hexagonal elpasolite Cs₂NaAlF₆ in #166
functional: an optimally tuned hybrid with spin-orbit coupling
theoretical band gap: 12.33 eV

SiTeS in C2/m, (101) surface
functional: r2SCAN meta-GGA
IP: 5.85 eV

tetragonal ThRh₂Si₂ in #139
functional: r2SCAN meta-GGA
E_form: -1.14 eV atom⁻¹

Tb2Sn2O7 in Fd-3m
functional: HSE06 hybrid DFT
remark: 4f levels left out
theoretical smallest direct gap: 4.54 eV
theoretical band-gap energy (incl. SOC): 4.52 eV

Sc7Ni3 in P63mc
functional: r2SCAN meta-GGA
largest local moment: 0.27 μ_B
magnetisation μ_0M: 0.15 T
abs(P(E_F)): 27 %
energy advantage of parallel spin alignment over the best alternative arrangement: 14 meV per magnetic atom

tetragonal NiGa₂ in #139
functional: r2SCAN meta-GGA
E_form: -0.34 eV atom⁻¹

tetragonal MgHf₄N₅ in #87, (310) facet
functional: r2SCAN meta-GGA
electron work function: 1.94 eV

monoclinic MgTi₅N₆ in #12
functional: r2SCAN meta-GGA
G-modulus: 201 GPa
elastic modulus: 485 GPa

cubic manganese in #229
functional: r2SCAN meta-GGA
E_form: 0.00 eV atom⁻¹
experiment: Mn (β, P4332): formation enthalpy 2 kJ/mol (298 K)

triclinic Ba₅MgIr₄O₁₈ in #1
functional: r2SCAN meta-GGA
E_form: -1.81 eV atom⁻¹

Nd2MgSnO6 in P21/c
functional: HSE06 hybrid DFT
remark: 4f levels left out
theoretical smallest direct gap: 6.04 eV

monoclinic barium rhodate in #12
functional: r2SCAN meta-GGA
net magnetic moment μ: 0.20 μB/atom

Pt2Te in P63/mmc
functional: r²SCAN+rVV10
density: 14.83 g/cm³
E_hull (compound itself excluded from the hull): 66 meV/atom
cohesive energy: 5.10 eV atom⁻¹
density of states at the Fermi level: 0.49 per eV per atom

monoclinic Bi₃Se₂S₂ in #12
functional: r²SCAN+rVV10
remark: with most of the surface rearranged
crystal elongation from the Wulff construction: 1.3
particle flatness (Wulff model): 1.66
relative area of the most exposed facet family in the Wulff construction: 41 %
⟨γ⟩_Wulff: 0.189 J/m2
formation energy at a particle size of 5 nm: -0.243 eV atom⁻¹

triclinic Ba₄Au₇ScF₃₂ in #1
functional: HSE06 hybrid DFT
theoretical smallest direct gap: 4.44 eV
theoretical band-gap energy (incl. SOC): 4.27 eV

tetragonal La₂ZnSnBi₃ in #115, (101) facet
functional: r²SCAN+rVV10
surface formation energy: 0.84 J/m2

orthorhombic Si₂Se in #63, (010) facet
functional: r2SCAN meta-GGA
surface formation energy: 0.04 J/m2

orthorhombic SrCu₄F₁₂ in #71
functional: r²SCAN+U
E_form: -2.13 eV atom⁻¹

tetragonal TiMoAl₆ in #123
functional: DFT (PBEsol)
net magnetic moment μ: 0.00 μB/atom

tetragonal Th₂MgGe₂ in #127, (310) facet
functional: r2SCAN meta-GGA
surface formation energy: 1.07 J/m2

monoclinic SrAlSiN₃ in #4
functional: an estimate of Ce³⁺'s light (PBEsol ΔSCF and a learned potential's force constants, scaled to measurement)
estimated Ce³⁺ 5d–4f photoluminescence (PL) energy: 2.56 eV

rhombohedral CrAl₁₅Sb₁₂As₄ in #160
functional: r²SCAN+rVV10
E_form: -0.26 eV atom⁻¹

rhombohedral FeRh₄Si₂ in #166
functional: r2SCAN meta-GGA
E_form: -0.68 eV atom⁻¹

Ti2FeRu3Rh2B2 in Pbam
functional: r2SCAN meta-GGA
density: 9.12 g/cm³
E_hull (compound itself excluded from the hull): -5 meV/atom
cohesive energy: 6.24 eV atom⁻¹
density of states at the Fermi level: 0.37 per eV per atom